First-principles data

TiTaGe2Si2 in C2 was studied in LDA, where its DOS within ~0.2 eV of E_F equals 0.305 states/eV per atom.

Within PBE, antifluorite Li₂Se ((110) in-plane biaxial strain of +1.5%) is found to have a mean atomic volume of 18.5 Å^3/atom. In experiments on unstrained Li2Se (Fm-3m), the volume is 18.05 Å³/atom (diffraction).